First-principles data

[PET-MAD-S 1.6 (machine-learned potential)] Cu3Se2 (R32, #155), at 4 GPa: mean atomic volume = 16.0 Å³ per atom [experimental value: Cu3Se2 (P-421m) at ambient pressure: volume 17.56 Å³/atom (diffraction)]
[PBEsol] Zn7HgSe7Te (P3m1, #156): mean atomic volume = 23.9 Å³ per atom
[EAM (force field)] MgPt8 (I4/mmm, #139): mean atomic volume = 15.3 Å³ per atom
[r2SCAN] MgZn7O8 (Cm), -0.8% biaxial strain in the (100) plane: mean atomic volume = 11.8 Å³ per atom
[rev-vdW-DF2] BFO (BiFeO3) (P4mm, #99), uniaxial strain ∥ [100]: +3%: mean atomic volume = 13.2 Å³ per atom [experimental value: unstrained BiFeO3 (R3c): volume 12.47 Å³/atom (295 K, diffraction)]
[PET-OMat-S (machine-learned potential)] Gd3RuO7 (Cmcm, #63), -0.75% isotropic strain within the (010) plane: mean atomic volume = 13.3 Å³ per atom [experimental value: unstrained Gd3RuO7 (Cmcm): volume 13.11 Å³/atom (diffraction)]
[SevenNet-0 (machine-learned potential)] Ti3Te4 (C2/m, #12), at 4.5 GPa: mean atomic volume = 22.5 Å³ per atom
[GFN1-xTB (tight binding)] Sn6Ge5C (P3m1): mean atomic volume = 25.3 Å³ per atom